Compound & Space group & System & Method & Remark & Result & experiment \\
\hline
CdNiLu₄ & F4̄3m, cubic & - & BLYP & doubtful: it includes the strain energy of another functional's geometry & formation energy -0.30 eV per atom & - \\
GaIn₃SbAs₃ & Pm, monoclinic & -1.5% (001) biaxial strain & PET-OMat-S (machine-learned potential) & - & volume 29.3 Å³ per atom & - \\
Co4Ge7Si & C2 & +1.5% uniaxial strain along [100] & PBE & - & lattice constant a 11.00 Å; lattice constant b 5.619 Å; lattice constant c 5.619 Å; density 7.383 g/cm³; mean distance to the nearest neighbour 2.447 Å; shortest distance from Si to its first shell of neighbours 2.426 Å & - \\
tetragonal BaO₂ & I4/mmm, tetragonal & - & r2SCAN+rVV10 & - & lowest optical phonon at the zone centre (negative if imaginary) 178.9 cm⁻¹ & - \\
ZnGaInO₄ & R3m, rhombohedral & - & TPSS & - & calculated band gap 1.41 eV & ZnGaInO4 (R-3m): band gap 3.5 eV (single crystal) \\
Sn₂AuRh & P3̄m1, trigonal & - & PBE & without LO-TO splitting & highest zone-center phonon 194 cm⁻¹ & - \\
B19 IrW & - & - & WC & doubtful: the k-mesh, or the interpolation on it, may be too coarse & density of states within about 0.2 eV of the Fermi level 0.611 states/eV per atom; mean Fermi velocity 5.521 10⁵ m/s & - \\
low quartz (SiO₂) & - & -1% (0001) biaxial strain & non-SCC DFTB (tight binding) & - & energy relative to the unstrained cell 0.598 meV/atom; mean in-plane stress, positive in tension -0.785 GPa & - \\
Pb₂Sc₂CP₂ & P6̄m2, hexagonal & - & PET-OMAD-S (machine-learned potential) & without LO-TO splitting & highest zone-center phonon 440 cm⁻¹ & - \\
CuPt-ordered AlGaAs₂ & - & ε_[0001] = -3%, uniaxial & PBE & - & mean transverse strain 0.618 % & - \\
Mo₄S₇Se & Cm, monoclinic & - & PBEsol & - & hole mass (harmonic mean over directions) 0.744 m_e & - \\
AlGaMn₄B₄ & C2/m, monoclinic & - & r²SCAN & - & density of states within about 0.2 eV of the Fermi level 0.622 states/eV per atom; spin polarisation near the Fermi level -39.93 %; largest spin moment on one atom 2.374 μB & - \\
Si2GeO6 & C2 & +1.6% biaxial strain in the (010) plane & MACE-MPA-0 (machine-learned potential) & - & energy relative to the unstrained cell 2.481 meV/atom; mean in-plane stress, positive in tension 1.799 GPa & - \\
Sn₃GeO₄ & Cm, monoclinic & - & rev-vdW-DF2 & - & volume 17.2 Å³ per atom & - \\
AlCuNi & P3m1, trigonal & - & MACE-MPA-0 (machine-learned potential) & - & bulk modulus 131 GPa & - \\
Pd₅Fe₃ & Pmm2, orthorhombic & - & PBE & - & density of states within about 0.2 eV of the Fermi level 0.801 states/eV per atom; spin polarisation near the Fermi level -63.28 %; largest spin moment on one atom 3.018 μB & - \\
InMn₂B₂ & Cmmm, orthorhombic & - & r²SCAN & - & density of states within about 0.2 eV of the Fermi level 0.467 states/eV per atom & - \\
GeSiCSn & Pmm2 & - & rev-vdW-DF2 & - & volume 18.8 Å³ per atom & - \\
Cd2SeTe & R3m & +2% biaxial strain in the (0001) plane, other dimensions held & Stillinger-Weber (force field) & - & energy relative to the unstrained cell 8.479 meV/atom; mean in-plane stress, positive in tension 2.140 GPa & - \\
Nb₈CN₇ & P3̄m1, trigonal & - & PBE & - & density of states within about 0.4 eV of the Fermi level 0.273 states/eV per atom & - \\
GaScO₃ & R3c, rhombohedral & - & PBEsol & - & electron effective mass 0.48 electron masses & - \\
Ni₇Pt₂Fe₂Mn & Pmmm, orthorhombic & - & PET-OMat-S (machine-learned potential) & - & bulk modulus 172 GPa & - \\
TlNiSb2 & P-4m2 & - & PBEsol & - & density of states within about 0.2 eV of the Fermi level 0.420 states/eV per atom; mean Fermi velocity 4.606 10⁵ m/s & - \\
HfRh3 & Pm-3m & - & r²SCAN & - & density of states within about 0.2 eV of the Fermi level 0.787 states/eV per atom; mean Fermi velocity 4.710 10⁵ m/s; melting point 2222 K & melting point 2278 K (quoted from Okamoto's review of the experimental Hf-Rh phase diagram) \\
antiperovskite Na₃OCl & - & -1% (111) biaxial strain & PET-OMAD-S (machine-learned potential) & - & volume 17.8 Å³ per atom & unstrained Na3OCl (Pm-3m): volume 18.18 Å³/atom (diffraction) \\
ceria (CeO₂) & - & ε_[111] = +1.5%, uniaxial & PBE & - & lowest optical phonon at the zone centre (negative if imaginary) 247.1 cm⁻¹; mean electronic relative permittivity 7.963; long-wavelength refractive index (mean over directions) 2.822 & unstrained CeO2 (Fm-3m): electronic permittivity 5.31 (single crystal, transmissivity and reflectivity); unstrained CeO2 (cubic, Fm-3m): refractive index 2.2 (at 5000 nm) \\
ZrSi₅N₈ & Pm, monoclinic & using the GeSi₅N₈ cell parameters & HSE06@PBE & - & calculated smallest direct gap 4.443 eV & - \\
AlScAs₂ & P4/mmm, tetragonal & - & PBEsol & - & lattice constant a 3.763 Å; lattice constant c 5.453 Å; density 4.769 g/cm³; mean distance to the nearest neighbour 2.661 Å & - \\
GeSiO₄ & Cm, monoclinic & -2% (100) biaxial strain & PBE & - & volume 18.7 Å³ per atom & - \\
zinc-blende InSb & F-43m & +1% uniaxial strain along [001] & PBE & - & energy relative to the unstrained cell 0.372 meV/atom; uniaxial stress, positive in tension 0.346 GPa & - \\
Ag₂Ge₂O₃ & R3̄m, rhombohedral & at 4.5 GPa & PBEsol & - & change in volume -4.538 % & - \\
SnLiMg & F4̄3m, cubic & ε_[111] = +1%, uniaxial & PBEsol & - & volume 21.4 Å³ per atom & - \\